{"formula": "catangasite", "sg": "P321", "xc": "hybrid DFT (HSE06)", "lattice constant a [Å]": 8.132, "lattice constant c [Å]": 4.981, "experimental value": "a = 8.11, c = 4.983 Å (single crystal, single-crystal X-ray diffraction)"}
{"formula": "hexagonal YMO", "sg": "P63cm", "xc": "B3LYP", "formation energy [eV per atom]": -3.1}
{"formula": "monazite-type europium(III) phosphate", "xc": "PBE0", "computed band gap [eV]": 3.8}
{"formula": "niobium mononitride", "sg": "Fm-3m", "xc": "optB88-vdW", "lattice constant a [Å]": 4.426, "experimental value": "a = 4.39 Å (δ, cubic)"}